With DFT (r2SCAN), we obtain for SnGe (Imm2) a volume of 28.8 Å^3/atom.

Calculations on MgScZr (I4mm) with LDA+SOC yield a volume of 21.7 Å^3/atom.

With rVV10, we obtain for Ruddlesden-Popper Ba2ZrO4 (I4/mmm) a volume of 17.4 Å^3/atom. Measurements on it find a volume of 17.16 Å³/atom (diffraction).

Calculations on ZnAt2 (P-3m1) with rVV10 yield a volume of 35.7 Å^3/atom.

Calculations on Cu2SnGeP4 (I-4) with DFT (r2SCAN) yield a volume of 19.8 Å^3/atom.

Calculations on tantalum tetratelluride (TaTe4) (P4/mcc) with PET-OMat-S (machine-learned potential) yield a volume of 30.0 Å^3/atom. Measurements on TaTe4 (P4cc) find a volume of 28.89 Å³/atom (diffraction).

With DFT (PBEsol), we obtain for CuAu-ordered copper indium disulfide (P-4m2) (biaxial ε_∥ = -1.5%, (110) plane) a volume of 20.6 Å^3/atom. Experiment gives unstrained CuInS2 (I-42d) a volume of 21.04 Å³/atom (diffraction).

Calculations on rhombohedral Al4C3 (R-3m) (-1% biaxial strain in the (10-10) plane) with PET-OMAD-S (machine-learned potential) yield a volume of 11.3 Å^3/atom. As measured, unstrained Al4C3 (R-3m) has a volume of 11.42 Å³/atom (diffraction).

With optPBE-vdW, we obtain for Cu2Al3 (P-3m1) a volume of 15.1 Å^3/atom.

With hybrid DFT (HSE06), we obtain for Na2HgSiS4 (I-42m) (-3% [110] uniaxial strain) a volume of 24.0 Å^3/atom.

With DFT (r2SCAN), we obtain for tetragonal WO3 (P4/ncc) (+2% biaxial strain in the (001) plane) a volume of 14.0 Å^3/atom. Experimentally, unstrained WO3 (P4/ncc) has a volume of 13.74 Å³/atom (diffraction).

Calculations on NiAu2 (I4/mmm) with hybrid DFT (HSE06) yield a volume of 15.1 Å^3/atom.

Calculations on WSiO4 (I41md) with SOGGA yield a volume of 9.4 Å^3/atom.

Calculations on Cd3Se2Te (P3m1) (biaxial ε_∥ = +1.5%, (0001) plane) with DFT (r2SCAN) yield a volume of 31.4 Å^3/atom.

Calculations on Ta2NbW3C3 (P3m1) with r2SCAN+D3(BJ)-ATM yield a volume of 13.0 Å^3/atom.

Calculations on BaSrCu2Si2 (P-3m1) with DFT (r2SCAN) yield a volume of 23.8 Å^3/atom.

With SCAN, we obtain for K2CdSiS4 (I-42m) a volume of 23.9 Å^3/atom.

With PET-OMAD-S (machine-learned potential), we obtain for rock-salt tin monotelluride a volume of 31.0 Å^3/atom. Experiment gives it a volume of 31.11 Å³/atom (diffraction).

Calculations on Hf2Zr2O (P-3m1) with DFT (r2SCAN) yield a volume of 18.7 Å^3/atom.

Calculations on Hf2Nb5 (R-3m) with DFT (LDA) yield a volume of 17.9 Å^3/atom.

With hybrid DFT (HSE06), we obtain for Pd2CuZn5 (I4/mmm) a volume of 14.0 Å^3/atom.

With PET-OMAD-S (machine-learned potential), we obtain for CuAl2Se4 (I-42m) a volume of 22.5 Å^3/atom.

Calculations on TiAgZn2 (Fm-3m) with PBEsol+SOC yield a volume of 14.8 Å^3/atom.

Calculations on ZrMoS4 (Pm) with GFN1-xTB (tight binding) (remark: doubtful: it relaxed to a cell whose proportions differ from the given one's by over 8%) yield a volume of 19.4 Å^3/atom.